Calculated properties

Within HSE06+D3(BJ), Ge$_3$SSe$_3$Te$_2$ [P3m1] is found to have a theoretical VBM–CBM gap of 0.00 eV.

Within LDA, Tl$_2$Te$_5$ [Cmc2$_1$] is found to have a theoretical VBM–CBM gap of 0.00 eV.

Within HSE06, CeCuHf2N4 [Cmcm] (+1.6% biaxial strain in the (001) plane) is found to have a theoretical VBM–CBM gap of 0.00 eV.

Cs$_2$ReF$_6$ [P$\bar{3}$m1] ((0001) biaxial strain, ε = +1.5%) was studied in HSE06, where its theoretical VBM–CBM gap equals 4.23 eV.

Within DD-r²SCANH, P [R-3m] (at 4 GPa) is found to have a theoretical VBM–CBM gap of 1.69 eV. Experiment gives P (black phosphorus, Cmce) at ambient pressure a band gap of 0.3 eV (bulk).

Ni2AgCuSn4 [P-3m1] was studied in HSE06, where its theoretical VBM–CBM gap equals 0.00 eV.

Within r2SCAN, CsY5S8 [C2/m] (-1.2% biaxial strain in the (001) plane) is found to have a theoretical VBM–CBM gap of 2.54 eV.

Sr$_3$Al$_3$Si$_2$SbO$_{14}$ [P321] (+1.5% equibiaxial strain in (0001), other strain components zero) was studied in RS-DDH, where its theoretical VBM–CBM gap equals 7.26 eV.

Within revPBE0, In$_5$P$_2$As$_3$ [I$\bar{4}$m2] ((110) biaxial strain, ε = -0.8%) (remark: doubtful: the k-mesh, or the interpolation on it, may be too coarse) is found to have a theoretical VBM–CBM gap of 1.28 eV. In experiments on In5P2As3 (alloy, F-43m), the band gap is 0.79 eV (film, 77 K, photoluminescence).

NiPtO$_4$ [P$\bar{3}$m1] (-2% strain applied along the [0001] axis) was studied in r²SCAN+SOC, where its theoretical VBM–CBM gap equals 0.35 eV.

Within HSE06, MgScRhPt [P-42m] is found to have a theoretical VBM–CBM gap of 0.00 eV.

Within evGW0@r²SCAN, ZrPtS$_4$ [P2/m] (+1% strain applied along the [001] axis) is found to have a theoretical VBM–CBM gap of 1.74 eV.

A freestanding sheet of GeSeTe (biaxially strained in plane by -0.5%) was studied in HSE12s, where its theoretical VBM–CBM gap equals 0.00 eV.

rock salt NbC (strained +3.38% in shear between [110] and [001]) was studied in HSE06, where its theoretical VBM–CBM gap equals 0.00 eV. When unstrained NbC (Fm-3m) is measured, the band gap is 0 eV (a metal, no gap).

Ga$_5$N$_3$O$_3$ [Pmm2] was studied in HLE16, where its theoretical VBM–CBM gap equals 2.42 eV.

Within BEEF-vdW, BaNi$_2$Zn$_3$ [Cmcm] is found to have a theoretical VBM–CBM gap of 0.00 eV.